r2SCAN run on RbNbOI4 in C2, (100) surface finished: E_surf = 0.04 J m⁻²
r2SCAN run on ordered SnSe₀.₇₅S₀.₂₅ in Pmn2₁, (010) surface plane finished: E_surf = 0.07 J m⁻²
PBEsol run on Lu₂NiIn₂Sn₄ in Cmmm finished: volume per atom = 22.6 Å3/atom
r2SCAN+rVV10 run on ordered MgSe₀.₇₅S₀.₂₅ in R3m finished: volume per atom = 25.1 Å3/atom
r2SCAN+rVV10 run on BiScO₄ in P2/c finished: volume per atom = 12.5 Å3/atom
r2SCAN run on V₂AlB₆ in P6/mmm finished: heat of formation = -0.51 eV atom⁻¹
r2SCAN+rVV10 run on Cd₃₁Be₈RuTe₄₀ in P1 finished: net magnetization = 0.00 μ_B/atom
HSE06 run on β-NaVO₃ in Pnma finished: calculated Eg^dir = 4.71 eV; vs lab value: NaVO3 (C2/c): band gap 3.1 eV (powder, 295 K, diffuse reflectance)
a hydrogen-like model (on r2SCAN's band mass) run on 2H-SiC, Sb substitutional on Si (remark: a hydrogen-like estimate) finished: depth of the defect donor level from the conduction band edge (HSE06 hybrid functional) = 0.05 eV, HSE06-calculated depth ΔE of the deepest defect level from the closer of Ec and Ev = 0.05 eV
r2SCAN run on Hf8C2N3 in C2/m, (001) surface finished: vacuum work function = 3.86 eV
r2SCAN+U run on Ca₈La₈Mn₇Fe₈RhO₄₈ in P1 finished: heat of formation = -2.67 eV atom⁻¹
r2SCAN+rVV10 run on ThMoSi₂ in Pnma finished: bulk modulus B = 151 GPa, modulus of rigidity = 79 GPa, Young's modulus = 203 GPa
the study of a defect (r2SCAN, against HSE06's band edges, with one trapped carrier's self-interaction removed) run on Mg3HgS4 in P-43m, O on S's site finished: defect formation energy for a midgap Fermi level, minimized over the allowed atomic chemical potentials = 1.24 eV
HSE06 run on Ba₃Sc₂O₆ in I4/mmm finished: heat of formation = -3.15 eV atom⁻¹
HSE06 run on alpha-Sr3(PO4)2 in R-3m finished: calculated Eg^dir = 7.62 eV, calculated band gap including spin-orbit coupling = 7.44 eV
an estimate of Ce³⁺'s light (r2SCAN+U ΔSCF and a learned potential's force constants, scaled to measurement) run on Ba₂CaTeO₆ in Fm-3m finished: estimated Eem (Ce³⁺, 5d→4f) = 3.11 eV
r2SCAN run on La₄Mg₃O₉ in Cc finished: mass per unit volume = 5.60 g/cm3, energy relative to competing phases = 204 meV atom⁻¹, E_coh = 6.11 eV atom⁻¹
G0W0@r2SCAN, before the exciton run on Ca₃BN₃ in P4/mmm finished: calculated fundamental gap from G0W0 without electron–hole interaction = 1.72 eV
r2SCAN run on MnCo in Pm-3m, (310) surface plane finished: vacuum work function = 3.97 eV
r2SCAN+U+rVV10 run on NiGe(BO3)2 in R-3 finished: modulus of rigidity = 115 GPa, Young's modulus = 289 GPa
r2SCAN run on D024 ZrPd3 in P63/mmc finished: modulus of rigidity = 85 GPa, Young's modulus = 222 GPa
r2SCAN+rVV10 run on Mg₂CdZnSe₄ in I-42m finished: heat of formation = -1.11 eV atom⁻¹
r2SCAN run on CsGdBeTe3 in Cmcm finished: calculated energy gap = 1.79 eV
PBEsol run on WNi₃ in Pmmn, (001) surface plane, spin polarisation off finished: E_surf = 2.61 J m⁻²